DFT results

| Crystal | Space group | System | Functional | Remark | Result | experimental value |
|---|---|---|---|---|---|---|
| Ag₂InZr | Fm3̄m | (110)-oriented surface, 7.1 Å film | r²SCAN+SOC | - | surface energy γ 1.3 J m⁻² | - |
| CoNi₂Si₅W | P3m1 | - | r²SCAN | - | average volume per atom 13 A^3/atom | - |
| AlB2-type B₂Hf | P6/mmm | - | HSE | - | N(E) within ~0.2 eV of EF 0.088 states/eV per atom | - |
| Cu₂HgSe₃SnTe | Cm | neutral Sn on the Hg site, 32-atom cell | r²SCAN+SOC | - | N(E) within ~0.4 eV of EF 0.116 states/eV per atom | - |
| AuBi₂Y | P4/mmm | neutral Au on the Y site, 32-atom cell | GGA-PBEsol | - | N(E) within ~0.4 eV of EF 0.487 states/eV per atom | - |
| AsSbSnZn | Cc | Ga substituting for Zn, 1 in 8 | DFT-LDA | doubtful: it includes the strain energy of another functional's geometry | substitutional energy 0.3 eV | - |
| SrO | P42/mnm | - | HSE | doubtful: two programs disagree under PBEsol | average volume per atom 23 A^3/atom | SrO (Fm-3m): volume = 17.01 Å³/atom (diffraction) |
| Hg₂MgSe₃ | Imm2 | (010)-oriented surface, 12.9 Å film | HSEsol | - | theoretical band gap 1.6 eV | - |